Crystal  Space group  System  Theory  Computed band-gap energy [eV]  measured
Ga2TeSe  R3m, No. 160  ultrathin sheet, 1L  rSCAN  1.73  GaTe0.5Se0.5 (alloy, monoclinic, C2/m): band gap = 1.8 eV (nanostructure, photoluminescence)
TiHf2C3  P-3m1, No. 164  (10-10) surface plane, 8.3 Å thick  PBE  0.00  -
HfC  -  (001)-cut slab, ca. 9 Å thick, outermost hafnium exchanged for tantalum  PBEsol  0.00  -
cubic BaZrO3  Pm-3m  -  AM05  3.09  band gap = 5.0 eV (perovskite, powder, optical spectroscopy)
Na2HCl  R-3m, No. 166  -  PBE  4.07  -
In2AsSb  P3m1, No. 156  (11-20) surface plane, 8.9 Å thick  HSE06  1.57  InAs0.50Sb0.50 (alloy, zinc blende, F-43m): band gap = 0.11 eV (film, 5 K, magneto-infrared transmission)
D0a AlCu3  -  (1 0 0) surface plane, 8.5 Å thick  PBE  0.00  -
SiGeO4  P-4m2  -  RPBE  2.93  -
NbVSe4  Cmmm, No. 65  (1 0 0) surface plane, 13.0 Å thick  PBEsol  0.00  -
ZrHfSr2S2O4  I4/m, No. 87  -  PBE  2.63  -
Nb3TaAs4O20  Pm, No. 6  -  HSE06@PBE  4.41  -
Bi2GaIn  P-4m2, No. 115  (0 0 1) surface plane, 4.7 Å thick  PBEsol  0.00  -
NbWSeSTe2  P3m1, No. 156  -  optB88-vdW  0.00  -
Ga6As2PSb3  P31m, No. 157  -  r2SCAN+rVV10  0.00  -
MgZnO2  P4/mmm  (110) surface, 8.5 Å film  HSE06@PBE  3.01  MgZnO2 (alloy, P63mc): band gap = 4.5 eV (film)
Ga  -  (010)-cut slab, thickness: approx. 12 Å  PBE  0.00  -
fluorite-type CuAl2  Fm-3m, No. 225  -  PBE+D3  0.00  CuAl2 (CuAl2 type, I4/mcm): band gap = 0 eV (a metal, no gap)
InTe  P6_3/mmc, No. 194  ultrathin sheet, 2L  LDA  0.84  InTe (P63/mmc): band gap = 1.8 eV (film, 2 layers, scanning tunnelling spectroscopy)
beta-NaFeO2-type MgSiN2  -  -  revPBE  4.34  band gap = 5.6 eV (X-ray emission and absorption)
Ni5Ba2Ge4  C2/m, No. 12  (1 0 0) surface plane, 5.4 Å thick  PBEsol  0.00  -
MgGeO3  C2/m  -  PBE0@PBE  5.46  MgGeO3 (Pbca): optical gap = 5.68 eV (polycrystal, 295 K, diffuse reflectance)
Ge2Si  C2/m, No. 12  (1 0 0) surface plane, 5.9 Å layer with hydrogen surface passivation  PBE  1.49  -
MoSTe  Cm, No. 8  ultrathin sheet, 1L  HSE06@PBE  1.77  -
scheelite-type YAsO4  I41/a  (001) surface, 11.1 Å film  WC  3.87  -
ScVGe2  Pmn21  -  LDA  0.00  -
B1 LiCl  -  (0 0 1) surface plane, 15.4 Å thick  PBEsol  5.95  bulk LiCl (NaCl structure, Fm-3m): band gap = 9.5 eV (approximate value)
Hf2Te2HF3  Fmmm, No. 69  -  HSE06  0.49  -
Mg4OF6  P4_2/nmc, No. 137  -  BLYP  5.55  -
orthorhombic ZnGeN2  Pna21  (100) surface, 13.8 Å film  HSE06@PBE  2.25  bulk ZnGeN2 (Pna21): band gap = 3.2 eV (powder, diffuse reflectance at room temperature)
Mo2WS3Se3  Cm, No. 8  ultrathin sheet, 1L  HSE06@PBE  2.23  -
HfO2  P4_2/nmc, No. 137  (1 0 0) surface plane, 7.1 Å thick  MS2  4.03  bulk HfO2 (phase not stated): band gap = 5.78 eV
2H-WTe2  -  -  HSE06  1.23  WTe2 (1T' monolayer, Pmn21): band gap = 0.06 eV (monolayer, film, doped, ARPES)